Computed values

crystal	symmetry	case	theory	computed bandgap [eV]	experiment
Sr2LaTaO6	R-3, #148	-	PBE0	5.9	-
ZnSnO2	P4mm, #99	under 6 GPa	vdW-DF-cx	0.6	-
NaBiNH	R3m, #160	-	vdW-DF	1.5	-
zinc metasilicate	Cm, #8	(001) plane strained biaxially by +2%	PBEsol	0.9	-
MgZn2O3	Cmc21, #36	-	HSE06@PBE	3.1	MgZn2O3 (alloy, P63mc): band gap = 3.99 eV (film, optical transmission)
WMo2TiSe8	P-6m2	-	GFN1-xTB (tight binding)	0.0	-
AlGaN2	R-3m, #166	-	GW (G0W0@PBE)	3.4	-
Y2InN3	I4/mmm, #139	-	PBE0@PBE	2.6	-
CrMoN2	Cm, #8	-	PBEsol	0.0	-
Bi2TeSe	R-3m	-	PBEsol	0.0	-
GeCN2O	P21	-	HSE06@PBE	5.4	-
TaNbO5	Pmc21, #26	-	HSE06@PBE	3.8	-
Li2TaNbO6	C2, #5	(100) plane strained biaxially by +2%	HSE06@PBE	5.8	-
Hg2Nb2O7 pyrochlore	-	(001) in-plane biaxial strain of +1%, no out-of-plane cell relaxation	HSE06+D3(BJ)-ATM	2.0	unstrained Hg2Nb2O7 (Fd-3m): band gap = 1.8 eV
Ta2W2Se7Te	P1	-	revTPSS	0.0	-
LiTaS3	R3c	-	PBE0@PBE	2.4	-